Calculated properties

| Crystal | Symmetry | Functional | Critical temperature within the anisotropic Migdal–Eliashberg formalism [K] | experimental value |
|---|---|---|---|---|
| NiAs-type PtPb | - | anisotropic Eliashberg theory in PBEsol | 3.1 | - |
| tetragonal Zr$_6$N$_5$ | P4/mmm | anisotropic Eliashberg theory in PBEsol | 12.5 | - |
| hexagonal BaAlGe | P6$_3$/mmc | anisotropic Eliashberg theory in PBEsol | 6.4 | BaAlGe (P-6m2): superconducting temperature = 6.3 K (by magnetic susceptibility, on a pressed powder) |